{"formula": "Y2Cd", "sg": "No. 139", "xc": "r²SCAN", "density [g/cc]": 5.59, "energy relative to competing phases [meV atom⁻¹]": 27, "cohesive energy [eV atom⁻¹]": 3.36, "density of states at the Fermi energy [per eV per atom]": 0.68}
{"formula": "CrB-type NbB", "sg": "Cmcm", "case": "(010) surface", "xc": "BEEF-vdW, on RPBE's structures", "ΔE_ads of H* (DFT, BEEF-vdW) [eV]": -0.82, "adsorption energy ΔE_ads of OH calculated with the BEEF-vdW functional [eV]": -1.82, "BEEF-vdW adsorption energy difference E_ads(H) − E_ads(OH) [eV]": 1.00}
{"formula": "BiPdS", "sg": "P213", "xc": "RPBE", "remark": "on (100)", "EDL capacitance calculated with the RPBE functional [μF/cm²]": 15.7, "PZC (RPBE) [V]": -0.37}
{"formula": "LiAgGa2Te4", "sg": "No. 82", "xc": "HSE", "theoretical Eg (direct) [eV]": 1.98, "theoretical band gap including spin-orbit coupling [eV]": 1.73}
{"formula": "Li5MgPb3(11-20) surface", "sg": "No. 156", "xc": "r²SCAN", "adsorption energy of the undissociated NH3 molecule with the r²SCAN meta-GGA [eV]": -0.96}
{"formula": "HfSiSe", "sg": "P4/nmm", "case": "(001) surface", "xc": "RPBE", "remark": "on (001), next to Hf and Se", "RPBE activation energy for H2 dissociation from the gas phase [eV]": 2.40, "transition-state energy ETS for dissociative adsorption of H2 with the RPBE functional [eV]": 2.40, "dissociative chemisorption energy of H2 with fragments on neighbouring sites at the RPBE level [eV]": 2.15}
{"formula": "TiSn2O6", "sg": "P42/mnm", "xc": "HSE", "electron complexity factor (HSE06)": 1.1, "HSE06 electron effective mass along the lightest direction [m_e]": 0.55, "HSE06 electron effective mass along the heaviest direction [m_e]": 1.57, "HSE06 minimum direct CB1–CB2 splitting near the CBM [eV]": 0.96, "assured HSE06 conduction-band complexity factor": 1.1, "assured electron DOS mass mde calculated with the HSE06 hybrid functional [m_e]": 1.05}
{"formula": "LiBaAs", "sg": "No. 187", "xc": "r²SCAN", "net spin moment [μB/atom]": 0.00}
{"formula": "Ba2PrGaS5", "sg": "Ima2", "case": "(010) surface", "xc": "r²SCAN", "remark": "4f levels left out", "ionisation energy [eV]": 4.81}
{"formula": "Sc4Sb3Se", "sg": "No. 65", "xc": "r²SCAN", "ΔEf [eV atom⁻¹]": -1.29}
{"formula": "Zr2PdSb3", "sg": "P-4m2", "xc": "LDA", "net spin moment [μB/atom]": 0.00}
{"formula": "Pd3P2S8", "sg": "No. 164", "xc": "HSE06+D3", "volume per atom [A^3/atom]": 21.8, "expt.": "volume = 22.54 Å³/atom (diffraction)"}
{"formula": "CsCl-type RuGa", "xc": "RPA on RPBE's orbitals, for r²SCAN+rVV10's lowest face", "surface energy in the random phase approximation [J m-2]": 2.15}
{"formula": "Fe7Ni2", "sg": "P-3m1", "xc": "r²SCAN", "G [GPa]": 88, "E-modulus [GPa]": 229}
{"formula": "Ca5Pd2(100) surface", "sg": "No. 15", "xc": "RPA, on RPBE's structures", "H adsorption energy (RPA) [eV]": -0.41}
{"formula": "La4InSb2", "sg": "I-42d", "case": "(312) surface", "xc": "r²SCAN+rVV10", "surface energy σ [J m-2]": 1.02}
{"formula": "Ti2FeCoSb2(11-23) surface", "sg": "No. 160", "xc": "r²SCAN", "surface energy σ [J m-2]": 1.79}
{"formula": "La2AsI2", "sg": "P-3m1", "xc": "vdW-DF3-opt2", "exfoliation energy [meV Å⁻²]": 14.45}
{"formula": "TlBiO2", "sg": "No. 15", "xc": "DD-r²SCANH with spin-orbit coupling", "theoretical E_gap [eV]": 2.44}
{"formula": "KAgZrS3", "sg": "No. 63", "xc": "r²SCAN+rVV10", "volume per atom [A^3/atom]": 22.5}
{"formula": "Pb8PdSn7Te16", "sg": "Cm", "case": "(110) surface", "xc": "r²SCAN", "surface energy σ [J m-2]": 0.27}
{"formula": "Hg4MnAl2Te8", "sg": "No. 119", "xc": "r²SCAN+rVV10", "bulk modulus K [GPa]": 37}
{"formula": "VP4", "sg": "No. 15", "case": "carbon at an interstitial site (C_i)", "xc": "r²SCAN", "remark": "with the framework broken", "single-atom carbon binding energy in the host [eV]": -2.58}
{"formula": "YPd2In2(001) surface", "sg": "No. 11", "xc": "r²SCAN", "surface energy σ [J m-2]": 1.06}
{"formula": "Gd3Pd2Tl3", "sg": "No. 189", "xc": "r²SCAN", "volume per atom [A^3/atom]": 24.3}
{"formula": "La2FeAlO6", "sg": "No. 148", "xc": "r²SCAN+U", "density [g/cc]": 6.55, "energy relative to competing phases [meV atom⁻¹]": 21}
{"formula": "GdZrCu4Si4", "sg": "No. 123", "case": "fluorine at an interstitial site (F_i)", "xc": "r²SCAN", "relaxation volume Ω_rel of an interstitial fluorine atom [Å^3]": 14.3, "change in total cell magnetisation on addition of one fluorine atom [μB]": 0.07}
{"formula": "InGa7Sb8", "sg": "F-43m", "case": "interstitial F", "xc": "the study of a defect (r²SCAN+rVV10, against HSE06's band edges)", "ΔEf of the defect at midgap under optimal growth conditions for its formation [eV]": 1.17, "midgap interstitial formation energy E_form relative to the elemental phase [eV]": -2.62}
{"formula": "Th7Co3", "sg": "No. 186", "xc": "r²SCAN", "density [g/cc]": 11.84, "energy relative to competing phases [meV atom⁻¹]": -10, "cohesive energy [eV atom⁻¹]": 5.72, "density of states at the Fermi energy [per eV per atom]": 1.11}
{"formula": "Sc2AsSe", "sg": "No. 166", "xc": "r²SCAN", "G [GPa]": 59, "E-modulus [GPa]": 144}
{"formula": "CaAgP", "sg": "No. 189", "xc": "HSE", "theoretical E_gap [eV]": 0.16}
{"formula": "Ti12Ga8N3", "sg": "No. 155", "xc": "r²SCAN", "G [GPa]": 93, "E-modulus [GPa]": 231}